DFT results

PET-OMAD-S (machine-learned potential) predicts that zinc-blende gallium arsenide (F-43m) (at p = 4 GPa) (remark: without LO-TO splitting) has a highest optical phonon frequency at Γ of 276 cm^-1. When GaAs (F-43m) at ambient pressure is measured, the highest zone-centre phonon is 269 cm⁻¹ (far-infrared ellipsometry).

PET-OMAD-S (machine-learned potential) gives InScN2 (R3m) (remark: without LO-TO splitting) a highest optical phonon frequency at Γ of 584 cm^-1.

PBEsol gives BN (F-43m) (-4.5% biaxial strain in the (001) plane) (remark: without LO-TO splitting) a highest optical phonon frequency at Γ of 1144 cm^-1. In experiments on unstrained BN (zinc blende (cubic), F-43m), the highest zone-centre phonon is 1056 cm⁻¹ (Raman scattering).

LDA gives rock-salt NbC (Fm-3m) (remark: without LO-TO splitting) a highest optical phonon frequency at Γ of 553 cm^-1. In the lab, NbC (Fm-3m) shows a zone-centre TO phonon of 17 THz (zone-centre optical mode, TO and LO not distinguished).

PET-OMAD-S (machine-learned potential) gives BaIr2P2 (I4/mmm) (remark: without LO-TO splitting) a highest optical phonon frequency at Γ of 407 cm^-1.

PBEsol predicts that fluorite-type PtSn2 (Fm-3m) (remark: without LO-TO splitting) has a highest optical phonon frequency at Γ of 144 cm^-1.

PBE gives NaCl-type strontium telluride (remark: without LO-TO splitting) a highest optical phonon frequency at Γ of 111 cm^-1.

PBEsol gives sphalerite-type cadmium telluride (remark: without LO-TO splitting) a highest optical phonon frequency at Γ of 142 cm^-1. Measurements on it find a highest zone-centre phonon of 141 cm⁻¹ (Raman scattering).